Computed values

Crystal & Space group & Case & Method & Remark & Result & experimental value \\
\hline
antimony selenide & Pnma & -1.5% uniaxial strain along [001] & PBE+D3(BJ) & - & longest center-to-vertex distance in the Se coordination polyhedron 2.787 Å; average Poisson strain 0.480 % & - \\
ordered In$_{0.75}$Ga$_{0.25}$N & Pm & +1% uniaxial strain along [010] & DFT-PBEsol & - & strain energy 0.722 meV/atom; uniaxial normal stress (compression negative) 1.631 GPa & - \\
lithium indium oxide & I4$_1$/amd & - & DFT-PBEsol & - & calculated lowest direct band-gap energy E$_{dir}$ 2.538 eV & - \\
yttrium orthoaluminate & R32 & -1.2% uniaxial strain along [1-100] & MACE-MPA-0 (machine-learned potential) & - & lowest optical phonon frequency at Γ (imaginary shown as negative) 130.2 cm^-1 & - \\
KCd4As3 & R-3m & - & DFT-PBEsol & - & average volume per atom 25.7 Å³/atom & volume 25.91 Å³/atom (200 K, diffraction) \\
TlIn & R-3m & - & PET-MAD-S 1.6 (machine-learned potential) & - & average volume per atom 28.2 Å³/atom & - \\
CrNbO4 & I-4m2 & +3% biaxial strain in the (001) plane & PET-OMat-S (machine-learned potential) & - & average volume per atom 13.0 Å³/atom & - \\
CrO$_6$W & P4/mmm & - & DFT-PBE & - & average DOS within approximately ±0.2 eV of the Fermi level 0.399 states/eV per atom; spin polarization around the Fermi energy -31.27 %; largest on-site spin moment 0.212 μ_B & - \\
FeMn$_2$Si & Fm$\bar{3}$m & - & SevenNet-l3i5 (machine-learned potential) & not the ground state & bulk modulus B$_0$ 216 GPa & - \\
GeMg$_2$N$_4$Si & P2$_1$ & +1% biaxial strain in the (010) plane & DFT-PBEsol & - & calculated band-gap energy 3.27 eV & - \\
ordered Ge$_{1.5}$Sn$_{1.5}$N$_4$ & C2 & - & DFT-PBE & - & effective mass of electrons 0.13 m0 & - \\
WGe2SiO8 & P3 & - & DFT-PBEsol & - & formation energy -1.92 eV atom⁻¹ & - \\
dicalcium ruthenate & Cmce & +0.75% uniaxial strain along [010] & SevenNet-0 (machine-learned potential) & - & average volume per atom 12.8 Å³/atom & unstrained Ca2RuO4 (Pbca): volume 12.69 Å³/atom (diffraction) \\
YHf2Zr & Pmm2 & +3.6% uniaxial strain along [001] & DFT-PBEsol & - & average DOS within approximately ±0.2 eV of the Fermi level 0.882 states/eV per atom; average v$_F$ 2.781 10⁵ m/s; strain energy 10.92 meV/atom; uniaxial normal stress (compression negative) 3.933 GPa & - \\
Ge$_3$Pb & P$\bar{6}$m2 & - & DFT-PBEsol & doubtful: differences from other cells or methods may come from unequal k-meshes, smearings or other settings; without LO-TO splitting & highest optical phonon frequency at Γ 263 cm^-1 & - \\
InP & P63mc & on the lattice of InAs & AM05 & doubtful: the gap is so narrow that the bands may be crossed or inverted & calculated lowest direct band-gap energy E$_{dir}$ 0.067 eV & InP (P63mc): band gap 1.42 eV (nanostructure, 300 K, photoluminescence) \\
LuScAl2O6 & R3 & - & DFT-PBE & doubtful & effective mass of electrons 3.97 m0 & - \\
lithium manganese(III) oxide & Pmmn & +1.5% biaxial strain in the (010) plane, other dimensions held & LAK & - & net magnetization 0.00 μB/atom & - \\
TiZr2O6 & I4/mmm & - & SevenNet-l3i5 (machine-learned potential) & - & formation energy -3.08 eV atom⁻¹ & - \\
Cs2NaCoF6 & Fm-3m & -1.5% uniaxial strain along [111] & DFT-PBE & - & spin polarization around the Fermi energy -100 %; largest on-site spin moment 3.008 μ_B & - \\
ordered InP$_{0.5}$As$_{0.5}$ & P$\bar{4}$m2 & -1% biaxial strain in the (100) plane & GFN1-xTB (tight binding) & - & lowest optical phonon frequency at Γ (imaginary shown as negative) 27.88 cm^-1 & - \\
HfO$_8$TiZr$_2$ & R$\bar{3}$m & - & MACE-MPA-0 (machine-learned potential) & - & formation energy -3.36 eV atom⁻¹ & - \\
CCr$_2$Mo$_4$N$_5$ & P3m1 & -3.6% biaxial strain in the (0001) plane & DFT-PBEsol & - & average DOS within approximately ±0.4 eV of the Fermi level 0.505 states/eV per atom; strain energy 55.44 meV/atom; mean in-plane stress (negative in compression) -28.09 GPa & - \\
trigonal dititanium carbide & R$\bar{3}$m & - & PET-MAD-S 1.6 (machine-learned potential) & - & average volume per atom 13.3 Å³/atom & - \\